formula  space group  system  method  remark  result  observed
BaCoS2O8  No. 148  neutral Ba monovacancy (V_Ba), 48-site supercell  WC  -  total spin moment per cell 9.999 μ_B; maximum local spin moment 2.736 μ_B  -
rutile-type WO2  -  (101) slab, 9.4 Å thick film  r2SCAN meta-GGA  doubtful: the cells may differ in a second way, such as a distortion that only some of them made, so their differences needn't come from the stated change  surface energy σ 1.10 J/m²  -
CeSi  No. 62  -  r²SCAN+SOC  -  magnetic moment 0.51 μ_B/atom  saturation moment per atom 0.875 μB (orthorhombic FeB-type, single crystal)
MgCd2SSe2  Immm  (001) surface, 11.7 Å film  HSE06 hybrid DFT  -  CBM depth below vacuum 4.84 eV  -
V2CuGa  No. 11  (010) slab, 6.2 Å thick film  DFT-LDA  -  DOS within ~0.2 eV of EF 0.879 states/eV per atom  -
Pb2OPo  No. 129  -  HSE06 hybrid DFT  -  a 4.792 Å; cell length c 9.762 Å; ρ_calc 9.473 g cm⁻³; average nearest-neighbor distance 2.612 Å; nearest-neighbor distance averaged over Pb atoms 2.399 Å  -
Fe3GaSn2  No. 191  -  r2SCAN meta-GGA  -  maximum local spin moment 2.522 μ_B  -
La8Ag2Al  No. 12  (110) slab, 4.9 Å thick film  DFT (PBEsol)  -  surface energy σ 0.87 J/m²  -
RuCo6Cu5  No. 6  neutral Cu monovacancy (V_Cu) (next to 4 Co and 8 Cu), pure-element reservoirs, 48-atom supercell  DFT (PBEsol)  -  E_form 1.44 eV  -
ordered LaP0.5As0.5  No. 166  (11-20) slab, 6.4 Å thick film  vdW-DF-C09  -  calculated bandgap energy 0.00 eV  -
Zr2Sn2FeNi  P4212  -  PET-OMat-S (machine-learned potential)  -  V/N 18.1 Å^3/atom  -
Ca2Ru3O8  No. 12  (110) slab, 9.9 Å thick film  r2SCAN meta-GGA  -  average nearest-neighbor distance 1.993 Å; z_max − z_min of the slab's atomic positions 9.114 Å; shortest interatomic distance d_min 1.760 Å  -